Computed values

Q: What does PET-MAD-S 1.6+D3(BJ) (machine-learned potential) give for triclinic C12H16NiO2S8 in P-1 (under 4 GPa) (remark: without LO-TO splitting)?
A: The ω_max(Γ) is 3149 cm^-1.

Q: What does PET-OMAD-S (machine-learned potential) give for monoclinic AlGaSSe2 in Cm (ordered Cm structure with 57% unlike-atom pairs)?
A: The Hill shear modulus is 22.16 GPa, the VRH Young's modulus is 53.28 GPa, the frequency of the highest optical mode at Γ in the computed cell is 471.8 cm^-1, the configurational energy (Cc ordering taken as zero) is -0.951 meV/atom, the VRH Poisson's ratio is 0.202 and the v_L (polycrystal) is 3.830 km s⁻¹.

Task: estimate the PBE0 result for trigonal Cd5ZnSe3Te3 in P3m1.
Answer: calculated band-gap energy 1.7 eV

Task: estimate the r²SCAN+rVV10 result for monoclinic ZrMo2Se4Te2 in Cm ((010) biaxial strain, ε = +3%).
Answer: longest center-to-vertex distance in the Se coordination polyhedron 2.736 angstrom and lattice strain perpendicular to the (010) planes -1.209 %

Q: What does DFT-HSE06 give for tetragonal Ni8CuAg in P4/m (in the Pt8CuAg lattice)?
A: The calculated band-gap energy is 0.0 eV.

Q: What does MACE-MPA-0 (machine-learned potential) give for trigonal Be3Zn3SeTe5 in P3m1?
A: The V/N is 25 Å^3/atom.

Q: What does DFT-r2SCAN give for monoclinic BaAl4O7 in C2/c?
A: The V/N is 14 Å^3/atom.

Task: estimate the DFT-r2SCAN result for monoclinic CoNiSi2 in P21 ((010) biaxial strain, ε = +3.6%).
Answer: longest center-to-vertex distance in the Ni coordination polyhedron 2.838 angstrom and lattice strain perpendicular to the (010) planes -2.776 %

Q: What does RPA@r²SCAN give for triclinic AlPSSe3 in P1?
A: The formation energy per atom is -0.6 eV atom⁻¹.

Q: What does DFT-r2SCAN give for CaIn2SnO6 in R-3?
A: The formation energy per atom is -2.1 eV atom⁻¹.

Q: What does DFT-r2SCAN give for triclinic CuAgCdGeSe2Te2 in P1 (ε_[010] = -2%, uniaxial)?
A: The V/N is 27 Å^3/atom.

Task: estimate the DFT (LDA) result for orthorhombic ordered In0.25Al0.75P0.75Sb0.25 in Pmm2.
Answer: average electron effective mass 0.23 m₀

Task: estimate the DFT (LDA) result for trigonal NbSn2S5Se in P3m1.
Answer: density of states within about 0.2 eV of the Fermi energy 0.281 states/eV per atom

Q: What does RS-DDH give for LuScCu2O2Se2 in P4mm?
A: The calculated minimum direct band gap is 2.061 eV and the optical transition energy (median) is 6.052 eV.

Q: What does r²SCAN+D3(BJ) give for monoclinic C8H4N2Se2 in P21/c?
A: The calculated minimum direct band gap is 2.948 eV.

Q: What does DFT-HSE06 give for YbH4P2 in I41/amd (remark: 4f levels left out)?
A: The calculated band-gap energy is 2.9 eV.

Q: What does r²SCAN+rVV10 give for Ge5Si2C7 in R3m?
A: The a-axis lattice constant is 2.890 angstrom, the c-axis length is 69.26 angstrom, the density is 5.005 g/cm3 and the mean nearest-neighbour (NN) spacing is 1.881 angstrom.

Q: What does DFT-PBEsol give for MgScIr4 in F-43m (-0.5% uniaxial strain along [111])?
A: The density of states within about 0.2 eV of the Fermi energy is 0.892 states/eV per atom, the ΔE vs. the undeformed cell is 0.380 meV/atom and the stress along the uniaxial loading direction (positive for tension) is -1.514 GPa.

Task: estimate the r²SCAN+rVV10 result for triclinic Co2PdSe4 in P-1 (C2/m-ordered).
Answer: density of states within about 0.4 eV of the Fermi energy 0.491 states/eV per atom

Q: What does DFT-r2SCAN give for monoclinic In2Ga4AsPSb4 in Cm (in the In2Al4AsPSb4 lattice)?
A: The mean nearest-neighbour (NN) spacing is 2.604 angstrom and the mean Ga-site bond distance (CN = 4) is 2.624 angstrom.

Task: estimate the DFT-HSE06 result for trigonal Na2MnF6 in P-31m.
Answer: calculated band-gap energy 5.3 eV

Task: estimate the evGW0@r²SCAN result for CrVO4-type GaPO4.
Answer: calculated minimum direct band gap 6.778 eV
Measurements on GaPO4 (P3121) find a band gap of 7.1 eV.

Task: estimate the DFT-HSE06 result for tetragonal LaScAl2O6 in P4/mmm (under 9 GPa).
Answer: calculated band-gap energy 3.5 eV

Task: estimate the SCAN+rVV10 result for monoclinic Nb2V2Si3 in C2/m (remark: doubtful: it includes the strain energy of another functional's geometry).
Answer: formation energy per atom -0.4 eV atom⁻¹